Calculated properties

Mo2Nb2Ba3O12 (space group C2/c) was studied in r²SCAN, where its volume per atom equals 14 A^3/atom.
Al2Ru2SmB (space group P4/mmm) was studied in r²SCAN, where its volume per atom equals 16 A^3/atom.
Within r²SCAN, Fe9Th2Si (space group P3m1) is found to have a volume per atom of 15 A^3/atom.
Within r2SCAN+rVV10, MgY2S4 (space group I-4m2) is found to have a volume per atom of 22 A^3/atom.
Within r2SCAN+rVV10, WSb2F (space group P3) is found to have a volume per atom of 22 A^3/atom.
Within r2SCAN+U+rVV10, FeSnSe2O6 (space group P1) is found to have a volume per atom of 14 A^3/atom.
Within r²SCAN, LiTiVC14S4 (space group P1) is found to have a volume per atom of 12 A^3/atom.
Within r2SCAN+rVV10, AlNi4PSe4 (space group P-3m1) (NSP calculation) is found to have a volume per atom of 17 A^3/atom.
NbLaS4 (space group P2/c) was studied in r2SCAN+rVV10, where its volume per atom equals 23 A^3/atom.
WScP2 (space group P1) was studied in r2SCAN+rVV10, where its volume per atom equals 17 A^3/atom.
PtLa2Se4 (space group P2_1/c) was studied in r2SCAN+rVV10, where its volume per atom equals 25 A^3/atom.
Within r²SCAN, Ti3Sc2NiN6 (space group C2/m) is found to have a volume per atom of 11 A^3/atom.
Within r2SCAN+rVV10, BiCuInSe4 (space group I-4m2) is found to have a volume per atom of 24 A^3/atom.
ReMgN3 (space group Fmmm) was studied in r²SCAN, where its volume per atom equals 20 A^3/atom.
HfBaSe3 (space group P6_3cm) was studied in r2SCANh, where its volume per atom equals 29 A^3/atom.
Within r²SCAN, MgSe (space group Fm-3m) is found to have a volume per atom of 28 A^3/atom.
In the lab, Fe2O3 (R-3c) shows a volume of 10.09 Å³/atom (diffraction). Fe2O3 (space group P-1) was studied in r2SCAN+U, where its volume per atom equals 11 A^3/atom.
Os3Zr8HfB12 (space group Pmm2) was studied in r²SCAN, where its volume per atom equals 12 A^3/atom.
Within r²SCAN, Rh3Fe2Nb (space group P-3m1) is found to have a volume per atom of 14 A^3/atom.
Within r2SCAN+U, SrNiHf2O6 (space group P21/m) is found to have a volume per atom of 13 A^3/atom.
Within r²SCAN, RbB2F7 (space group P1) is found to have a volume per atom of 14 A^3/atom.
Measurements on Zr3N4 (I-43d) find a volume of 10.94 Å³/atom (diffraction). Within r²SCAN, Zr3N4 (space group C2/m) is found to have a volume per atom of 14 A^3/atom.
Within r2SCAN+rVV10, AlCaC2 (space group P-1) is found to have a volume per atom of 13 A^3/atom.
As measured, MnLiO2 (Pmmn) has a volume of 9.24 Å³/atom (diffraction). MnLiO2 (space group C2/c) was studied in r2SCAN+U, where its volume per atom equals 9 A^3/atom.